First-principles data

ScGa2AlN4 in Cmmm, +1% biaxial strain in the (010) plane by TPSS → elastic strain energy 1.858 meV atom⁻¹, mean in-plane stress σ∥ (positive = tensile) 3.268 GPa
RbBaP in P63/mmc by DFT (PBEsol) → formation enthalpy -0.68 eV per atom
ordered Hf₀.₅Ti₀.₅N in #51, at the lattice parameters of HfMoN₂ by DFT (r2SCAN) → density of states within about 0.2 eV of the Fermi energy 0.423 states/eV per atom
V₅Pt intermetallic in #65, at the lattice parameters of V₅Ni by PBEsol+DMFT → calculated electronic band gap 0.00 eV
ZrPtIn5 in P4/mmm by HSE03 → density of states within about 0.2 eV of the Fermi energy 0.357 states/eV per atom
calcium lead gallium oxide CaPbGa₂O₅ in #8 by DFT (r2SCAN) → atomic volume 12.9 Å^3/atom
Zr3HfZn4 in P4/mmm by DFT (PBEsol) (remark: doubtful) → resistivity ρ at 300 K 32.3 μΩ·cm
Zr2MoAu in Fm-3m, +2% biaxial strain in the (001) plane by PET-OMat-S (machine-learned potential) → minimum optical phonon frequency ω_min at the Γ point (imaginary modes negative) 116.4 1/cm
hafnium niobium tungsten nitride HfNb₂WN₄ in #25 by DFT (r2SCAN) (remark: doubtful) → e-ph coupling constant 0.141, electron mean free path at 300 K 14.57 nm
Sr2IrRhIn4 in Amm2 by vdW-DF2 (remark: doubtful: it relaxed to a cell whose proportions differ from the given one's by over 8%) → formation enthalpy -0.47 eV per atom
scandium zirconium nitride ScZrN in #187, +1.5% equibiaxial strain in (112̄0), other strain components zero by PET-MAD-S 1.6 (machine-learned potential) → elastic strain energy 5.863 meV atom⁻¹, mean in-plane stress σ∥ (positive = tensile) 3.902 GPa
ordered Ga₀.₅Al₀.₅Sb in #160, (0001) plane strained biaxially by -1.2% by WC → calculated electronic band gap 0.42 eV
magnesium niobium oxide Mg₂NbO₃ in #12 by hybrid DFT (HSE06) → density of states within about 0.4 eV of the Fermi energy 0.253 states/eV per atom
calcium lead sulfide Ca₃PbS₄ in #123 by PET-OMAD-S (machine-learned potential) → atomic volume 23.3 Å^3/atom
β-WP₂ by r2SCAN+SOC → atomic volume 14.8 Å^3/atom [experiment: volume 14.64 Å³/atom (diffraction)]
ordered AlP₀.₂₅As₀.₅Sb₀.₂₅ in #111, -1.2% axial strain in the [110] direction by hybrid DFT (HSE06) → calculated electronic band gap 1.26 eV
tantalum nickel silicide TaNiSi in #216, P = 5 GPa by LAK → atomic volume 14.9 Å^3/atom
Mg3ZnCd in Imm2, at 1 GPa by DFT (r2SCAN) (remark: without LO-TO splitting) → highest phonon wavenumber at q = 0 (without LO–TO splitting) 288 1/cm
TiPtO4 in I41md by PBEsol+SOC → harmonic average of the effective mass of holes over crystal directions 1.566 m₀
ordered Ga₀.₂Al₀.₈P in #119 by PET-OMAD-S (machine-learned potential) → C44 56.31 GPa, Hill-averaged Poisson ratio 0.276, empirically estimated Vickers hardness 6.518 GPa, longitudinal wave velocity of the polycrystalline aggregate 7.178 km/s, aggregate shear-wave velocity VS 3.993 km/s, θD from the mean sound velocity 484.6 K
ZnCaOS in #186 by DFT (LDA) → atomic volume 16.4 Å^3/atom
In3Ga2As4Sb in R3m by HISS → atomic volume 26.9 Å^3/atom
lutetium tungsten nitride LuWN₃ in #6 by DFT (PBEsol) → minimum optical phonon frequency ω_min at the Γ point (imaginary modes negative) 120.9 1/cm
lanthanum aluminum gallium oxide LaAlGa₂O₆ in #148 by DFT (r2SCAN) (remark: without LO-TO splitting) → highest phonon wavenumber at q = 0 (without LO–TO splitting) 655 1/cm
ordered ZnS₀.₅Se₀.₅ in #156 by PBEsol on HSE06 bands with spin–orbit coupling → in-plane (ab) hole mobility at 300 K 91.77 cm² V⁻¹ s⁻¹, hole mobility along the c axis at 300 K 25.44 cm² V⁻¹ s⁻¹, longitudinal hole mobility μh (along the stress, T = 300 K) 25.44 cm² V⁻¹ s⁻¹, mean transverse hole mobility μh (⊥ loading axis, T = 300 K) 91.77 cm² V⁻¹ s⁻¹
tungsten vanadium telluride WVTe₄ in #187 by rVV10 → atomic volume 26.7 Å^3/atom
CuPF₆ in #225 by optB88-vdW → compression modulus 43 GPa
NbHf₃CN₂ in #107 by DFT (r2SCAN) → a-axis length 4.511 Å, unit-cell parameter c 9.097 Å, theoretical density 11.99 g cm⁻³, nearest-neighbor distance averaged over all atoms 2.208 Å
lead zinc tin telluride Pb₂ZnSnTe₄ in #160 by TASK → density of states within about 0.2 eV of the Fermi energy 0.035 states/eV per atom
Cd3Mn2SeTe4 in I-4m2 by DFT (r2SCAN) (remark: not the ground state) → formation enthalpy -0.62 eV per atom
rubidium gold copper selenide Rb₂AuCuSe₂ in #12, +2% uniaxial deformation along [100], cell otherwise fixed by DFT (PBEsol) (remark: without LO-TO splitting) → highest phonon wavenumber at q = 0 (without LO–TO splitting) 311 1/cm
MnCu₂SiS₃Te in #8 by DFT (PBEsol) (remark: not the ground state) → atomic volume 19.6 Å^3/atom